1. β-InSe (P6_3/mmc), 2D form, 2-layer stack: PBE+D3(BJ) mean distance to the nearest neighbour 2.662 Å, height between the outermost atoms 13.77 Å, mean spacing of the layers 8.386 Å
2. CeLaTe6 (Amm2): PBE+D3(BJ) lattice constant a 4.378 Å, lattice constant b 4.367 Å, lattice constant c 25.53 Å, density 7.110 g/cm³, mean distance to the nearest neighbour 3.159 Å, mean spacing of the layers 12.76 Å
3. orthorhombic ZnGeN2 (Pna21): PET-OMAD-S (machine-learned potential) formation energy -0.34 eV/atom
4. W2SeTe3 (P3m1), I substituting for Te (site 2 of 3), 1 in 12: MACE-MPA-0 (machine-learned potential) (remark: doubtful: it includes the strain energy of another functional's geometry) substitution energy 0.79 eV
5. Cr4S3Se3 (R3), neutral V_Cr (site 2 of 4), calculated in a cell of 30 atoms: r2SCAN (remark: doubtful: the moment doesn't fit the electron count, so bands are partly filled on this k-mesh) net spin moment of the cell 1.035 μB, largest spin moment on one atom 2.998 μB
6. SiO2 (I-4): Vashishta (force field) volume 15.3 Å³/atom; vs experiment: SiO2 (P3121): volume = 12.62 Å³/atom (diffraction)
7. AuO2 (001) (I4_1/amd), film thickness 9.5 Å: PBE density of states within about 0.2 eV of the Fermi level 1.000 states/eV per atom
8. TiTaAlC (P6_3mc): r2SCAN volume 14.0 Å³/atom
9. Sn7Si5 (P3m1): MS2 density of states within about 0.4 eV of the Fermi level 0.158 states/eV per atom
10. CrB-type VB (001), film thickness 5.9 Å: r2SCAN computed band gap 0.00 eV; vs experiment: bulk VB (Cmcm): band gap = 0 eV (metallic, no gap)
11. Ti4C3N (R-3m), neutral Ti vacancy (next to 6 C), 32-atom cell: PBE density of states within about 0.4 eV of the Fermi level 0.274 states/eV per atom
12. Cs2Pt3S4 (Fmmm): RPBE (remark: doubtful: it relaxed to a cell whose proportions differ from the given one's by over 8%) mean electron effective mass 1.22 m_e
13. MgS, (001)-oriented film, t ≈ 10 Å, outermost Mg atoms replaced with Sn: PBEsol mean distance to the nearest neighbour 2.579 Å, height between the outermost atoms 8.967 Å, distance from a replaced site to the nearest atom of the rest of the film 2.700 Å
14. diamond cubic Si (Fd-3m), B substituting for Si, 1 in 54: PET-OMat-S (machine-learned potential) substitution energy 0.51 eV
15. body-centered tetragonal In (101), film thickness 8.1 Å: PBEsol mean distance to the nearest neighbour 3.254 Å, distance between the film's outermost nuclei 5.305 Å
16. YCI (C2/m): PBEsol (remark: doubtful: it includes the strain energy of another functional's geometry) formation energy -1.01 eV/atom